DFT results

crystal	symmetry	system	theory	remark	volume [Å³/atom]	observed
ordered LaAl1.5Ga0.5	Pmm2	-	HSE06	-	25.1	-
LuRuSn	P4/nmm	-	BEEF-vdW	-	22.5	-
CuPbAsO4	P-1	(001) in-plane biaxial strain of -1.5%	PET-OMat-S (machine-learned potential)	-	16.7	-
Cd3HgS2Se2	R3m	(10-10) in-plane biaxial strain of +3%	r2SCAN	-	27.9	-
BaZrO3	I4/mcm	-1.5% biaxial strain in the (001) plane	r2SCAN-L	-	14.6	unstrained BaZrO3 (Pm-3m): volume 14.73 Å³/atom (diffraction)
AlFeB2O6	R-3	-	PET-OMat-S (machine-learned potential)	not the ground state	8.7	-
MgYPtGe2	I-4m2	-	PBEsol	-	18.3	-
BaCaTe2	P63/mmc	-	r2SCAN	-	37.8	-
LaRu2SiGeN	I4mm	-	BEEF-vdW	-	17.1	-
Ag5Ge	C2/m	-	r2SCAN	-	17.3	-
Y2O2Te	I4/mmm	-	PET-MAD-S 1.6 (machine-learned potential)	-	19.0	-
Ba3Sc2Cu2O5S2	I4/mmm	-1.5% strain applied along the [001] axis	MACE-MPA-0 (machine-learned potential)	-	16.9	-
Al2B4N5As	R3	-	N12	-	8.8	-
ordered ZnSe0.5Te0.5	Pmc21	-	PET-OMat-S (machine-learned potential)	-	26.5	-
HfSe2	R-3m	-	HSE06+D3	-	26.2	-
Zr3Au2In	P4/mmm	-	LDA	-	19.3	-